According to r²SCAN, hexagonal ordered Ge0.75Sn0.25 (P-6m2, No. 187) has a calculated band gap of 0.0 eV.

At the M06-SX level, hexagonal EuAuGe (P-6m2, No. 187) shows a calculated band gap of 0.0 eV.

As measured, Mo0.5W0.5Se2 (monolayer, P63/mmc) has an optical gap of 1.57 eV (monolayer, 300 K, photoluminescence). At the HSE06 level, WMoSe4 (R3m) shows a calculated band gap of 1.4 eV.

In the lab, unstrained AgNCO (Cmcm) shows an optical gap of 4.0 eV (optical). At the r²SCAN+D3(BJ) level, orthorhombic AgNCO (Cmcm, No. 63) (-0.8% biaxial strain in the (010) plane) shows a calculated band gap of 2.3 eV.

As measured, unstrained ZnGeN2 (orthorhombic, Pna21) has a band gap of 3.3 eV (direct). According to DD-RSH-CAM, rhombohedral zinc germanium nitride (R-3m, No. 166) (on the lattice of ZnSiN2) has a calculated band gap of 3.4 eV.

At the HSE06 level, cubic Ir3PtSn8 (Pm-3m, No. 221) shows a calculated band gap of 0.0 eV.

According to PBEsol, InSbSe4 (C2/m) has a calculated band gap of 0.0 eV.

At the r²SCAN level, rhombohedral IrNi (R-3m, No. 166) shows a calculated band gap of 0.0 eV.